According to HSEsol, ordered Ga0.75Al0.25P (space group Amm2, #38) has a calculated largest energy gap near the Fermi level of 2.186 eV and a calculated energy gap between occupied and unoccupied states of 2.186 eV.
According to HSEsol, HfO6Sr2Zr (space group I4/m, #87) has a calculated largest energy gap near the Fermi level of 5.429 eV and a calculated energy gap between occupied and unoccupied states of 5.429 eV.
According to PBE0, CdF3H5Mg3 (space group Amm2, #38) has a calculated largest energy gap near the Fermi level of 4.784 eV and a calculated energy gap between occupied and unoccupied states of 4.784 eV.
At the optB86b-vdW level, La4O4Se3 (space group Amm2, #38) shows a calculated largest energy gap near the Fermi level of 1.170 eV and a calculated energy gap between occupied and unoccupied states of 1.170 eV. In the lab, it shows an optical gap of 1.9 eV (roughly, at an unstated temperature, by diffuse reflectance).
According to HSE06, a neutral Ge vacancy (site 2 of 2) in GeSi2N4 (space group Pm) (28-atom cell) has a calculated largest energy gap near the Fermi level of 2.897 eV, a calculated energy gap between occupied and unoccupied states of 0.043 eV, a total spin magnetic moment of the cell of 4 Bohr magnetons and a largest single-site spin moment (m_max) of 0.799 Bohr magnetons.
At the PBE level, ordered Si0.5Ge0.5 (space group I-4m2, #119) shows a calculated largest energy gap near the Fermi level of 0.495 eV and a calculated energy gap between occupied and unoccupied states of 0.495 eV. When Si0.5Ge0.5 (alloy, amorphous) is measured, the optical gap is 1.45 eV (film, hydrogenated a-Si,Ge:H, about 50 at.% Ge, glow discharge, Tauc plot).
At the r²SCAN level, substitutional O on the N site (O_N) in AlN (x_O = 4.17%) shows a calculated largest energy gap near the Fermi level of 4.567 eV and a calculated energy gap between occupied and unoccupied states of 0.000 eV. In the lab, undoped AlN (wurtzite, P63mc) shows a band gap of 6.2 eV (298 K).
At the revPBE+D3(BJ) level, ordered Ge1.5Si1.5N4 (space group P-6, #174) shows a calculated largest energy gap near the Fermi level of 3.070 eV and a calculated energy gap between occupied and unoccupied states of 3.070 eV.
At the PBE0@PBE level, substitutional P on the N site (P_N) (next to 1 Al and 3 Ga) in ordered Ga0.5Al0.5N (space group R3m, #160) (1 of 14 replaced) shows a calculated largest energy gap near the Fermi level of 3.894 eV and a calculated energy gap between occupied and unoccupied states of 3.894 eV.
According to PBE, substitutional Cu on the Zn site (Cu_Zn) in zinc-blende SZn (space group F-43m, #216) (x_Cu = 25%) (remark: doubtful: the cells may be in different spin or electronic states, so their differences needn't come from the stated change) has a calculated largest energy gap near the Fermi level of 1.865 eV. Measurements on undoped SZn (zincblende, F-43m) find a band gap of 3.7 eV (300 K).
At the LDA level, Mg2SSe (space group P-4m2) shows a calculated largest energy gap near the Fermi level of 2.615 eV and a calculated energy gap between occupied and unoccupied states of 2.615 eV.
According to HSE06@PBE, SnGeO4 (space group Cmmm) has a calculated largest energy gap near the Fermi level of 2.808 eV and a calculated energy gap between occupied and unoccupied states of 2.808 eV.